Relaxed structures from a DFT study of Fe on Ti's site in SrTiO3 (Pm-3m)

They can include metastable forms and reference structures, such as a clean host or a free molecule. Learned potentials proposed many of the starting structures, and made any amorphous part.

A periodic cell (1 Fe, 36 O, 12 Sr and 11 Ti atoms, charge +1, net moment 3 μB), relaxed in DD-RSH-CAM with forces of up to 0.14 eV/Å left:
60
Lattice="3.9067 7.8133 3.9067 3.9067 3.9067 -7.8133 -3.9067 7.8133 -3.9067" pbc="T T T"
O 0.067 9.88 -9.765
Ti 1.94 9.635 -9.73
Sr 3.904 7.811 -7.805
O 1.976 9.749 -7.809
Sr -0.074 11.672 -7.766
O 1.933 13.664 -7.803
Sr 3.902 15.664 -7.805
Sr -0.003 7.804 -7.75
O 0.049 13.692 -5.962
Ti 1.976 5.845 -5.863
O 1.974 7.809 -5.858
Ti -1.967 9.754 -5.853
O 0.002 9.757 -5.888
Ti 1.945 9.789 -5.852
O 3.918 9.796 -5.853
O 3.882 13.644 -5.945
O 2.029 15.636 -5.853
O 5.838 15.619 -5.854
O 3.884 5.791 -5.837
Ti 5.863 9.743 -5.848
O 1.941 11.714 -5.837
Ti 1.972 13.68 -5.731
Sr 0.044 7.796 -3.977
O -1.938 9.797 -3.974
O 1.958 1.964 -3.923
O 1.913 5.872 -3.908
Sr 3.848 7.876 -3.899
O 1.927 9.745 -3.899
O 5.89 9.784 -3.913
Sr -0.006 11.731 -3.914
Sr 3.901 11.694 -3.863
Sr 7.766 11.698 -3.936
O 1.949 13.673 -3.91
O 5.836 13.667 -3.924
Fe -1.974 9.866 -2.065
O -0.008 1.967 -1.957
O 1.95 3.933 -1.982
Ti 1.943 5.872 -1.972
O -1.939 7.798 -1.97
O 1.984 7.814 -1.959
O 3.937 9.744 -1.974
O 1.951 11.71 -1.968
O 0.014 13.683 -1.951
O 3.888 13.692 -1.969
O 1.945 15.631 -1.963
O -0.019 5.929 -1.941
O 0.005 9.718 -1.871
Ti 1.887 9.757 -1.932
Ti 5.808 9.765 -1.939
O 5.813 11.722 -1.948
Ti 1.959 13.664 -1.884
O 1.986 5.881 -0.022
Sr 3.891 7.821 0.009
O 1.989 9.77 0.002
Sr 3.913 11.7 -0.022
O 1.964 13.646 -0.003
Sr 0.061 7.739 0.058
O 1.951 3.968 1.943
O 1.974 7.831 1.944
Ti 1.963 9.71 1.947

A periodic cell (1 Fe, 36 O, 12 Sr and 11 Ti atoms, net moment 4 μB), relaxed in DD-RSH-CAM:
60
Lattice="3.9067 7.8133 3.9067 3.9067 3.9067 -7.8133 -3.9067 7.8133 -3.9067" pbc="T T T"
Ti 1.963 9.782 -9.751
O 1.945 13.681 -7.871
O 1.953 5.854 -7.801
Sr 0.014 7.819 -7.821
O -1.957 9.747 -7.789
O 1.949 9.731 -7.803
Sr 3.897 11.741 -7.82
Sr 0.021 11.756 -7.83
Sr 3.894 15.591 -7.822
O 0.021 5.847 -5.859
O 3.946 5.846 -5.858
Ti 1.914 5.864 -5.856
O 5.853 7.905 -5.864
Ti -1.95 9.77 -5.914
O 0.002 9.752 -5.851
Ti 1.955 9.766 -5.86
O 3.896 9.805 -5.857
O 1.932 11.731 -5.879
O 3.892 13.673 -5.872
Ti 5.859 13.673 -5.86
O 1.932 15.63 -5.881
O 5.857 15.598 -5.858
O 3.89 17.549 -5.853
O 1.964 3.9 -5.835
O -1.933 7.809 -5.84
O 1.973 7.803 -5.843
Ti 1.947 13.669 -5.806
Sr -0.01 3.913 -3.898
O 1.962 5.848 -3.903
Sr -0.016 7.847 -3.887
Sr 3.92 7.778 -3.926
O 1.944 9.777 -3.912
O 5.857 9.802 -3.893
Sr -0.023 11.683 -3.89
Sr 3.914 11.711 -3.916
O 1.956 13.692 -3.932
O -1.945 9.758 -3.85
O 0.009 5.82 -1.958
Ti 1.949 5.859 -1.954
O 3.904 5.873 -1.963
O -1.947 7.72 -1.951
O 1.934 7.823 -1.971
Fe -1.954 9.766 -1.954
O -0.039 9.78 -1.956
Ti 1.989 9.761 -1.957
O 3.885 9.779 -1.955
Ti 5.889 9.767 -1.993
O 1.943 11.726 -1.979
O 0.015 13.704 -1.961
O 0.014 1.952 -1.943
O 1.974 3.894 -1.935
Ti 1.921 13.672 -1.913
Sr 0.01 0.035 0.009
Sr 0.007 3.883 0.005
O 1.956 5.894 -0.012
Sr 3.89 7.806 0.007
O 1.953 9.771 -0.014
O 1.955 13.637 -0.015
Ti 1.94 5.843 1.938
O 1.955 7.841 1.95

A periodic cell (1 Fe, 36 O, 12 Sr and 11 Ti atoms, charge -1, net moment 5 μB), relaxed in DD-RSH-CAM with forces of up to 0.12 eV/Å left:
60
Lattice="3.9067 7.8133 3.9067 3.9067 3.9067 -7.8133 -3.9067 7.8133 -3.9067" pbc="T T T"
Sr 0.004 11.724 -11.714
Sr 0.002 7.812 -7.814
Sr 3.91 7.808 -7.807
O 1.964 9.758 -7.809
Sr 0.006 11.724 -7.819
O 1.946 13.667 -7.759
O -0.008 5.87 -5.853
Ti 1.973 5.862 -5.857
O 3.853 5.853 -5.864
O 1.953 7.818 -5.857
O 5.854 7.869 -5.856
O 0.005 9.761 -5.879
Ti 1.955 9.767 -5.865
O 3.9 9.785 -5.853
Ti 5.864 9.751 -5.854
Ti 1.948 13.67 -5.883
O 3.906 13.665 -5.858
O 1.956 15.627 -5.85
O 5.851 15.614 -5.859
O 3.902 17.575 -5.852
Ti -1.95 9.768 -5.837
O 1.942 11.714 -5.846
O -1.947 9.772 -3.961
O 1.95 5.866 -3.902
Sr -0.011 7.818 -3.903
Sr 3.916 7.808 -3.911
O 1.956 9.76 -3.912
O 5.867 9.78 -3.903
Sr -0.008 11.715 -3.902
Sr 3.912 11.72 -3.907
O 1.96 13.671 -3.897
O 5.848 13.672 -3.908
O 0 1.961 -1.956
O 1.963 3.911 -1.968
O 0.005 5.841 -1.961
Ti -1.959 5.874 -1.961
O -1.949 7.757 -1.958
O 1.953 7.807 -1.957
Fe -1.954 9.766 -1.954
Ti 1.932 9.764 -1.957
O 3.914 9.756 -1.961
O 1.968 11.72 -1.962
O 0.004 13.677 -1.962
Ti 1.965 13.673 -1.967
O 1.949 15.625 -1.963
Ti 1.95 5.858 -1.949
O 3.9 5.864 -1.935
O 0.052 9.772 -1.95
Ti 5.847 9.765 -1.94
O 5.843 11.718 -1.945
O 1.941 5.868 -0.005
Sr -0.006 7.818 -0.007
Sr 3.903 7.813 0.001
O 1.964 9.767 0.001
O 5.852 9.768 -0.01
Sr -0.006 11.715 -0.007
Sr 3.9 11.719 -0.001
O 1.945 13.659 -0.005
O 1.961 7.825 1.952
Ti 1.952 9.766 1.953

A periodic cell (1 Fe, 36 O, 12 Sr and 11 Ti atoms, charge +2), relaxed in DD-RSH-CAM with forces of up to 0.12 eV/Å left:
60
Lattice="3.9067 7.8133 3.9067 3.9067 3.9067 -7.8133 -3.9067 7.8133 -3.9067" pbc="T T T"
Sr 0.039 11.769 -11.677
Ti 1.953 9.701 -9.75
O 0.004 9.798 -9.768
O 1.951 11.867 -9.766
O 1.953 13.668 -7.862
Sr -0.004 7.81 -7.789
Sr 3.934 7.79 -7.782
O -1.958 9.758 -7.799
O 1.952 9.798 -7.833
Sr 0.01 11.738 -7.818
Sr 3.875 15.583 -7.843
O 0.01 5.863 -5.866
Ti 1.946 5.86 -5.857
O 3.918 5.861 -5.864
O 1.958 7.817 -5.877
O 3.926 9.73 -5.864
Ti -1.959 9.766 -5.881
O 0.006 9.765 -5.856
O 1.972 11.719 -5.882
O 0.004 13.664 -5.87
O 3.914 13.676 -5.872
Ti 5.858 13.669 -5.856
O 1.958 15.624 -5.88
Ti 1.952 9.767 -5.847
Ti 1.949 13.673 -5.825
O -1.954 5.898 -3.901
O 1.952 5.854 -3.903
Sr -0.012 7.836 -3.888
Sr 3.91 7.781 -3.926
O 5.861 9.735 -3.917
O -1.948 9.759 -3.868
O 1.955 9.776 -3.917
Sr -0.031 11.686 -3.894
Sr 3.887 11.726 -3.881
O 1.953 13.679 -3.929
O 5.855 13.677 -3.923
O -1.953 3.936 -1.958
O -0.012 5.893 -1.952
Ti 1.951 5.865 -1.957
Fe -1.954 9.768 -1.955
O -0.008 9.764 -1.956
O 3.905 9.773 -1.953
Ti 5.869 9.766 -1.984
O -1.953 11.564 -1.954
O 5.863 11.718 -1.97
O -0.005 13.638 -1.955
O -0.01 1.953 -1.945
O 1.941 3.899 -1.944
O 1.965 7.808 -1.939
Ti 1.942 9.764 -1.944
O 1.959 11.73 -1.939
Ti 1.928 13.667 -1.918
O 1.945 15.627 -1.947
O 1.963 5.82 0.015
Sr -0.038 7.839 -0.038
Sr 3.91 7.828 -0.012
O 1.955 9.768 0.008
Sr 3.92 11.713 -0.013
Ti 1.945 5.93 1.945
O 1.951 7.789 1.948

A periodic cell (1 Fe, 36 O, 12 Sr and 11 Ti atoms, charge +2, net moment 6 μB), relaxed in DD-RSH-CAM with forces of up to 0.13 eV/Å left:
60
Lattice="3.9067 7.8133 3.9067 3.9067 3.9067 -7.8133 -3.9067 7.8133 -3.9067" pbc="T T T"
Ti 1.962 9.702 -9.74
O 1.987 5.862 -7.817
Sr 0.039 7.801 -7.788
Sr 3.873 7.835 -7.793
O 1.97 9.779 -7.838
Sr -0.018 11.709 -7.841
O 1.957 13.673 -7.739
Ti -1.964 9.759 -6.021
O 3.944 5.849 -5.859
Ti 1.94 5.856 -5.859
O 1.959 7.817 -5.859
O 0.01 9.781 -5.926
Ti 1.927 9.773 -5.854
O 3.914 9.752 -5.857
O 1.969 11.764 -5.906
Ti 5.855 13.674 -5.853
O 1.949 15.59 -5.95
O 3.909 17.589 -5.877
O 0.022 5.867 -5.848
O -1.946 7.85 -5.774
O -0.006 13.658 -5.796
O 3.923 13.683 -5.804
Ti 1.952 13.68 -5.701
O -1.952 9.765 -3.985
O 1.945 17.535 -3.951
O 1.979 5.827 -3.898
O -1.948 5.876 -3.893
Sr 0.052 7.783 -3.887
Sr 3.848 7.841 -3.923
O 1.93 9.798 -3.923
O 5.858 9.75 -3.925
Sr 0.012 11.731 -3.877
Sr 3.904 11.719 -3.877
Sr 7.781 11.718 -3.892
O 1.964 13.717 -3.866
O -1.949 3.928 -1.955
O -0.002 5.874 -1.961
O 1.951 7.807 -1.958
Fe -1.955 9.766 -1.954
O -0.027 9.776 -1.96
O 3.892 9.76 -1.969
Ti 5.866 9.763 -2.031
O -1.957 11.603 -1.963
O 5.857 11.704 -1.976
O 1.941 3.861 -1.911
Ti 1.968 5.854 -1.95
O -1.946 7.927 -1.946
Ti 1.95 9.769 -1.943
O 1.96 11.737 -1.936
O 0.001 13.664 -1.939
Ti 1.931 13.674 -1.873
O 1.94 5.845 0.019
Sr 0.027 7.79 -0.014
Sr 3.859 7.825 -0.022
O 1.923 9.763 -0.005
Sr 0.028 11.722 -0.007
Sr 3.898 11.719 -0.023
Ti 1.933 5.925 1.933
O 1.951 7.79 1.949
O 3.894 9.756 1.892

A periodic cell (1 Fe, 36 O, 12 Sr and 11 Ti atoms, charge +2, net moment 4 μB), relaxed in DD-RSH-CAM with forces of up to 0.11 eV/Å left:
60
Lattice="3.9067 7.8133 3.9067 3.9067 3.9067 -7.8133 -3.9067 7.8133 -3.9067" pbc="T T T"
O 0.006 9.803 -9.778
Ti 1.826 9.758 -9.767
O 1.921 5.912 -7.831
Sr 3.846 7.824 -7.831
O 1.918 9.725 -7.808
Sr -0.034 11.683 -7.758
Sr 3.922 11.754 -7.774
O 1.925 13.736 -7.806
O 2.028 3.964 -5.894
O 3.85 5.543 -5.869
Ti 1.834 5.898 -5.864
O 5.71 7.755 -5.857
Ti 1.95 9.783 -5.87
O 3.906 9.85 -5.871
Ti 5.817 9.894 -5.871
O 1.934 11.732 -5.876
Ti 2.008 13.678 -5.872
O 3.913 13.673 -5.895
O 0.001 5.904 -5.843
O 2.074 7.796 -5.849
Ti -1.976 9.758 -5.822
O 0.001 9.758 -5.841
O 1.982 15.65 -5.828
O 1.958 1.983 -3.919
O 1.955 5.902 -3.892
Sr -0.004 7.83 -3.945
Sr 3.843 7.863 -3.858
O 5.871 9.689 -3.943
O -1.973 9.826 -3.909
O 1.976 9.752 -3.909
Sr 0.048 11.713 -3.92
Sr 3.86 11.739 -3.906
O 1.974 13.674 -3.917
Sr 3.848 15.629 -3.873
O -1.912 3.92 -1.982
O 1.898 3.952 -1.983
Ti 2.087 5.859 -1.972
O 3.954 9.786 -1.967
O 2.011 11.733 -1.969
O -0.006 13.626 -1.971
O 1.921 15.649 -1.951
O -0.006 1.961 -1.946
O 0.002 5.813 -1.943
O 3.914 5.881 -1.933
O -1.705 7.69 -1.943
O 1.915 7.794 -1.911
Fe -1.858 9.629 -1.946
Ti 5.821 9.715 -1.941
O 0.07 9.84 -1.947
Ti 1.914 9.778 -1.945
Ti 1.881 13.652 -1.938
O 1.954 5.785 0.04
Sr 3.928 7.835 0.015
O 1.988 9.777 0.003
Sr 0.008 11.71 -0.01
Sr 3.898 11.685 -0.038
O 1.923 13.661 -0.019
O 1.987 7.819 1.959
Ti 1.975 9.828 1.96
Sr 3.877 7.805 3.846

A periodic cell (1 Fe, 36 O, 12 Sr and 11 Ti atoms, charge -2), relaxed in DD-RSH-CAM with forces of up to 0.11 eV/Å left:
60
Lattice="3.9067 7.8133 3.9067 3.9067 3.9067 -7.8133 -3.9067 7.8133 -3.9067" pbc="T T T"
Sr 0.024 11.724 -11.689
O 0.001 9.848 -9.784
Fe 1.955 13.663 -9.759
Sr 3.931 7.781 -7.775
O 1.931 9.844 -7.789
Sr 0.029 11.721 -7.84
Sr 3.887 15.599 -7.829
O 1.973 13.561 -7.733
O -0.021 5.967 -5.873
O 2.052 7.813 -5.949
Ti 1.96 9.754 -5.858
O 3.899 9.887 -5.887
Ti 1.95 13.651 -5.909
Ti 5.861 13.663 -5.854
O 2.061 15.617 -5.944
Ti 2.012 5.845 -5.844
O 3.835 5.75 -5.823
O 5.764 7.881 -5.758
O 0.012 9.648 -5.84
Ti 5.868 9.712 -5.836
Ti -1.947 9.765 -5.795
O 3.909 13.548 -5.819
O 5.753 15.592 -5.751
O 1.834 11.702 -5.732
O -1.968 9.857 -3.972
O 1.909 5.961 -3.891
Sr -0.024 7.828 -3.881
Sr 3.933 7.775 -3.919
O 2.003 9.645 -3.905
O 5.838 9.875 -3.9
Sr -0.027 11.696 -3.866
Sr 3.918 11.707 -3.906
O 5.876 13.564 -3.898
O 1.929 13.761 -3.876
Sr 3.91 15.616 -3.91
O 1.983 17.47 -3.921
O 2.078 3.903 -2.065
O 0.004 2.057 -1.977
Ti -1.957 5.893 -1.963
O 3.902 5.958 -1.958
O -1.851 7.724 -2.038
Ti 1.899 9.758 -1.956
O 0.076 9.854 -1.975
O 2.077 11.708 -2.049
Ti 1.98 13.669 -1.973
O 0.014 5.719 -1.909
Ti 1.951 5.848 -1.941
O 3.934 9.638 -1.924
Ti 5.838 9.747 -1.918
O 0.005 13.57 -1.919
O 1.85 15.614 -1.854
O 1.86 7.792 -1.849
O 5.741 11.71 -1.841
O 1.981 5.762 -0.007
Sr -0.02 7.823 -0.022
Sr 3.905 7.801 0.017
O 1.943 9.855 0.008
Sr 3.899 11.71 0.013
O 1.981 13.543 0.011
O 2.067 7.827 1.863

A periodic cell (1 Fe, 36 O, 12 Sr and 11 Ti atoms, charge -2, net moment 4 μB), relaxed in DD-RSH-CAM with forces of up to 0.12 eV/Å left:
60
Lattice="3.9067 7.8133 3.9067 3.9067 3.9067 -7.8133 -3.9067 7.8133 -3.9067" pbc="T T T"
Sr 0.022 11.717 -11.694
O 0 9.837 -9.783
Fe 1.956 13.662 -9.759
Sr 3.927 7.789 -7.778
O 1.936 9.834 -7.79
Sr 0.011 11.7 -7.817
Sr 3.889 15.606 -7.824
O 1.963 13.537 -7.691
O -0.026 5.974 -5.869
O 2.053 7.812 -5.941
O 0.015 9.65 -5.854
Ti 1.964 9.755 -5.861
O 3.894 9.912 -5.891
Ti 1.95 13.649 -5.882
Ti 5.861 13.662 -5.854
O 2.055 15.617 -5.944
O 3.802 5.728 -5.802
Ti 1.985 5.839 -5.841
Ti 5.865 9.742 -5.831
Ti -1.947 9.767 -5.822
O 3.908 13.551 -5.811
O 5.755 15.578 -5.75
O 5.738 7.938 -5.735
O 1.828 11.698 -5.715
O -1.957 9.882 -4.013
O 1.896 5.966 -3.888
Sr 0 7.816 -3.904
Sr 3.91 7.787 -3.896
O 2.015 9.64 -3.908
O 5.843 9.903 -3.892
Sr -0.009 11.717 -3.889
Sr 3.916 11.711 -3.907
O 5.876 13.565 -3.894
O 1.925 13.761 -3.868
Sr 3.912 15.613 -3.91
O 1.987 17.471 -3.929
O 2.084 3.907 -2.082
O -1.825 7.666 -2.062
O 2.093 11.711 -2.056
O 0.004 2.054 -1.986
Ti -1.956 5.862 -1.969
Ti 1.926 9.764 -1.958
O 0.11 9.877 -1.995
Ti 1.975 13.668 -1.968
O 0.018 5.693 -1.905
Ti 1.946 5.848 -1.939
O 3.898 5.955 -1.943
O 1.859 7.793 -1.856
O 3.939 9.631 -1.928
Ti 5.842 9.748 -1.924
O 0.005 13.581 -1.921
O 1.857 15.615 -1.853
O 5.726 11.707 -1.835
O 1.977 5.772 -0.007
Sr -0.015 7.815 -0.019
Sr 3.904 7.804 0.018
O 1.943 9.854 0.005
Sr 3.901 11.706 0.014
O 1.977 13.515 0.002
O 2.065 7.84 1.862

A periodic cell (1 Fe, 36 O, 12 Sr and 11 Ti atoms, net moment 2 μB), relaxed in DD-RSH-CAM with forces of up to 0.13 eV/Å left:
60
Lattice="3.9067 7.8133 3.9067 3.9067 3.9067 -7.8133 -3.9067 7.8133 -3.9067" pbc="T T T"
O 1.95 7.822 -9.765
O -0.007 9.768 -9.762
Ti 1.95 9.77 -9.759
O 1.953 13.677 -7.909
Sr 0.013 7.814 -7.813
O -1.959 9.753 -7.793
O 1.946 9.768 -7.809
Sr 3.873 11.75 -7.843
Sr 0.041 11.76 -7.848
Sr 3.873 15.59 -7.844
O 0.007 5.858 -5.862
Ti 1.959 5.866 -5.854
O 3.927 5.851 -5.866
O 1.954 7.814 -5.86
Ti -1.949 9.772 -5.898
Ti 1.958 9.765 -5.859
O 3.905 9.769 -5.863
O 1.954 11.73 -5.879
O 0.008 13.677 -5.879
O 3.902 13.673 -5.88
Ti 5.859 13.671 -5.86
O 1.954 15.622 -5.88
O -1.954 7.817 -5.842
O -0.009 9.762 -5.842
Ti 1.946 13.667 -5.822
Sr -0.006 3.913 -3.906
O 1.955 5.85 -3.907
O -1.954 5.86 -3.907
Sr -3.875 7.849 -3.876
Sr -0.035 7.847 -3.872
Sr 3.939 7.777 -3.941
O 1.951 9.776 -3.907
O 5.86 9.765 -3.908
Sr -0.042 11.679 -3.873
Sr 3.911 11.712 -3.906
O 1.958 13.686 -3.929
O 5.848 13.669 -3.908
O -1.954 9.763 -3.813
O 0.001 5.858 -1.952
Ti 1.946 5.86 -1.954
O -1.951 7.834 -1.952
O 1.951 7.812 -1.954
Fe -1.954 9.766 -1.954
Ti 1.945 9.759 -1.959
O 3.899 9.768 -1.951
Ti 5.861 9.767 -1.976
O -1.957 11.699 -1.956
O 1.96 11.728 -1.957
O 5.853 11.711 -1.95
O 0.006 13.671 -1.96
O 0.004 1.953 -1.935
O 1.952 3.896 -1.936
O -0.02 9.775 -1.948
Ti 1.949 13.671 -1.93
Sr 0.031 3.875 0.029
O 1.96 5.858 -0.005
Sr 3.892 7.81 0
O 1.964 9.77 0
Ti 1.954 5.852 1.946
O 1.955 7.804 1.95

A periodic cell (1 Fe, 36 O, 12 Sr and 11 Ti atoms, net moment 4 μB), relaxed in DD-RSH-CAM with forces of up to 0.15 eV/Å left:
60
Lattice="3.9067 7.8133 3.9067 3.9067 3.9067 -7.8133 -3.9067 7.8133 -3.9067" pbc="T T T"
O 1.952 11.674 -9.758
Ti 1.952 9.773 -9.744
O 1.943 13.683 -7.902
Sr 0.016 7.808 -7.811
O -1.952 9.747 -7.789
O 1.941 9.749 -7.801
Sr 0.022 11.748 -7.834
Sr 3.891 11.739 -7.819
Sr 3.888 15.597 -7.821
Ti 1.955 5.861 -5.859
O 3.867 5.856 -5.862
O 1.946 7.816 -5.851
Ti -1.951 9.768 -5.936
Ti 1.959 9.763 -5.852
O 3.903 9.782 -5.871
O 1.948 11.734 -5.884
O 0.009 13.67 -5.884
O 3.898 13.67 -5.892
Ti 5.859 13.672 -5.86
O 1.95 15.621 -5.889
O 5.854 15.62 -5.855
O 3.899 17.57 -5.852
O -1.95 7.816 -5.834
O -0.007 9.77 -5.839
Ti 1.948 13.67 -5.775
O 1.939 5.851 -3.901
Sr -0.019 7.832 -3.895
Sr 3.922 7.794 -3.918
O 1.967 9.776 -3.913
O 5.863 9.786 -3.904
Sr -0.027 11.688 -3.886
Sr 3.916 11.714 -3.897
O 1.951 13.69 -3.931
O 5.832 13.669 -3.91
O -1.945 9.757 -3.828
Ti 1.944 5.861 -1.962
O 1.96 7.81 -1.963
Fe -1.955 9.765 -1.959
O 0.038 9.77 -1.952
Ti 1.949 9.764 -1.955
O 3.918 9.761 -1.955
Ti 5.865 9.768 -2.005
O 1.967 11.732 -1.966
O 0.008 13.683 -1.961
O 3.895 13.678 -1.951
O 0.007 1.956 -1.925
O 1.959 3.893 -1.933
O 0.004 5.844 -1.943
O 5.846 11.706 -1.941
Ti 1.946 13.67 -1.899
Sr 0.017 0.03 0.007
Sr 0.013 3.884 0.004
O 1.966 5.876 -0.013
Sr 3.889 7.819 0
O 1.979 9.77 0.002
Sr 3.897 11.722 -0.008
O 1.949 13.654 -0.002
O 1.953 3.952 1.944
Ti 1.952 5.851 1.932
O 1.957 7.82 1.946

A periodic cell (36 O, 12 Sr and 12 Ti atoms), relaxed in DD-RSH-CAM with forces of up to 0.21 eV/Å left:
60
Lattice="3.9067 7.8133 3.9067 3.9067 3.9067 -7.8133 -3.9067 7.8133 -3.9067" pbc="T T T"
O 0.015 9.781 -9.764
Ti 1.935 9.785 -9.76
Ti 1.919 13.69 -9.758
O 1.948 15.613 -9.77
Sr 3.895 7.826 -7.82
O 1.963 9.765 -7.812
Sr -0.017 11.715 -7.813
Sr 3.892 11.723 -7.824
O 1.949 13.674 -7.814
Sr 3.885 15.637 -7.806
O 1.946 3.917 -5.864
O 3.924 5.849 -5.868
O 0.02 5.878 -5.861
Ti 1.919 5.853 -5.86
O 1.98 7.817 -5.861
O 0.006 9.752 -5.863
Ti 1.938 9.754 -5.859
O 3.917 9.78 -5.855
Ti 5.834 9.788 -5.859
O 1.941 11.72 -5.86
Ti 1.954 13.659 -5.855
O 3.9 13.653 -5.865
O 1.971 15.629 -5.858
O 5.847 15.611 -5.866
Ti -1.962 9.757 -5.849
O 1.955 1.956 -3.91
O -1.944 5.862 -3.91
O 1.962 5.863 -3.907
Sr -0.014 7.81 -3.899
Sr 3.888 7.816 -3.904
O -1.946 9.76 -3.911
O 1.955 9.771 -3.909
O 5.872 9.763 -3.908
Sr -0.018 11.72 -3.91
Sr 3.888 11.713 -3.902
Sr 7.792 11.716 -3.892
O 1.963 13.674 -3.909
O 5.857 13.671 -3.912
Sr 3.895 15.632 -3.906
O -0.002 1.958 -1.95
O 1.968 3.905 -1.953
O 0.003 5.845 -1.959
Ti 1.951 5.844 -1.958
O -1.928 7.803 -1.956
O 1.948 7.813 -1.95
Ti 1.919 9.756 -1.952
O 3.926 9.757 -1.955
O 1.983 11.725 -1.952
O 0.017 13.658 -1.959
O 1.946 15.632 -1.961
O 3.9 5.88 -1.944
O 0.018 9.785 -1.948
Ti 5.834 9.755 -1.947
Ti 1.922 13.662 -1.944
O 1.951 5.859 0.007
Sr 3.894 7.812 -0.001
O 1.959 9.761 -0.002
Sr 3.896 11.717 0.011
O 1.971 7.798 1.954
Ti 1.955 9.788 1.955

A periodic cell (1 Fe, 36 O, 12 Sr and 11 Ti atoms, charge +1, net moment 7 μB), relaxed in HSE06 with forces of up to 0.15 eV/Å left:
60
Lattice="3.9067 7.8133 3.9067 3.9067 3.9067 -7.8133 -3.9067 7.8133 -3.9067" pbc="T T T"
O 0.057 9.882 -9.766
Ti 1.939 9.656 -9.728
Sr 0 7.809 -7.757
Sr 3.906 7.807 -7.8
O 1.979 9.753 -7.809
Sr -0.051 11.684 -7.774
Sr 3.938 11.664 -7.763
O 1.943 13.67 -7.8
Sr 3.901 15.649 -7.803
O 0.047 13.693 -5.961
Ti 1.961 5.847 -5.853
O 1.983 7.803 -5.864
Ti 5.869 9.736 -5.85
O 0.006 9.754 -5.891
O 3.891 13.653 -5.944
O 2.024 15.645 -5.855
O 5.837 15.629 -5.856
O 3.894 5.782 -5.817
Ti -1.961 9.756 -5.848
Ti 1.948 9.783 -5.844
O 3.914 9.792 -5.845
O 1.942 11.711 -5.844
Ti 1.973 13.683 -5.749
Sr 0.028 7.804 -3.957
O -1.94 9.797 -3.97
O 1.91 5.876 -3.912
Sr 3.863 7.859 -3.906
O 1.912 9.745 -3.895
O 5.891 9.782 -3.911
Sr -0.008 11.723 -3.914
Sr 3.903 11.697 -3.877
Sr 7.783 11.703 -3.929
O 1.95 13.674 -3.919
O 5.847 13.673 -3.921
O -0.005 1.974 -1.962
O 1.954 3.937 -1.981
O -0.013 5.927 -1.95
Ti 1.937 5.869 -1.968
O -1.945 7.791 -1.977
O 1.989 7.817 -1.958
Fe -1.975 9.837 -2.038
O 3.927 9.753 -1.978
O 1.932 11.705 -1.979
O 5.815 11.727 -1.954
O 0.007 13.687 -1.959
O 3.885 13.688 -1.972
O 1.942 15.63 -1.964
O -0.014 9.697 -1.858
Ti 1.91 9.751 -1.928
Ti 5.811 9.771 -1.939
Ti 1.953 13.662 -1.885
O 1.983 5.878 -0.027
Sr 3.898 7.817 0.014
O 1.992 9.778 -0.005
O 5.863 9.777 -0.02
Sr 3.915 11.701 -0.01
O 1.961 13.644 -0.01
O 1.952 3.961 1.939
O 1.968 7.835 1.942
Ti 1.967 9.71 1.953

A periodic cell (1 Fe, 36 O, 12 Sr and 11 Ti atoms, charge +2, net moment 4 μB), relaxed in DD-RSH-CAM with forces of up to 0.11 eV/Å left:
60
Lattice="3.9067 7.8133 3.9067 3.9067 3.9067 -7.8133 -3.9067 7.8133 -3.9067" pbc="T T T"
Ti 1.905 9.785 -9.782
Sr 3.795 7.88 -7.9
O 1.952 5.865 -7.818
O -1.929 9.792 -7.817
O 1.967 9.77 -7.818
Sr -0.026 11.675 -7.767
Sr 3.897 11.707 -7.798
O 1.963 13.776 -7.774
Sr 3.939 15.635 -7.773
Ti -2.004 9.757 -5.986
O 2.053 3.942 -5.887
Ti 1.826 5.84 -5.913
O 0.013 5.89 -5.853
O 0.044 9.717 -5.873
Ti 1.922 9.756 -5.86
Ti 5.795 9.891 -5.872
O 1.936 11.735 -5.855
Ti 1.917 13.682 -5.862
O 3.93 13.666 -5.862
Ti 5.82 13.722 -5.876
O 3.927 17.561 -5.871
O 3.896 5.848 -5.846
O -1.962 7.843 -5.772
O 2.08 7.776 -5.841
O 3.922 9.846 -5.849
O 0.015 13.678 -5.837
O 1.967 15.654 -5.807
Sr 0.072 11.754 -3.953
O 1.94 5.827 -3.865
Sr 0.028 7.775 -3.922
O 1.973 9.745 -3.906
O 5.874 9.696 -3.923
O -1.937 9.758 -3.912
Sr 3.826 11.733 -3.926
O 1.96 13.699 -3.882
Sr 3.872 15.625 -3.936
Sr 3.824 7.837 -3.831
O 0.017 1.972 -1.962
Ti 1.919 5.843 -1.994
O -1.98 7.8 -2.015
Ti 5.838 9.733 -2.012
O 3.954 9.792 -1.958
O 1.989 11.726 -1.964
O 2.008 3.862 -1.868
O 0.027 5.844 -1.921
O 1.989 7.789 -1.903
Fe -1.836 9.68 -1.854
O 0.072 9.774 -1.937
Ti 1.933 9.777 -1.941
O 0.016 13.658 -1.919
Ti 1.877 13.663 -1.943
Sr 3.879 7.809 -0.039
O 1.983 9.779 0.004
Sr 3.855 11.721 -0.021
O 1.982 13.636 0.004
O 1.966 5.755 0.073
O 1.88 3.897 1.828
O 1.991 7.818 1.941
O 1.955 11.712 1.955
Sr 3.852 7.78 3.851
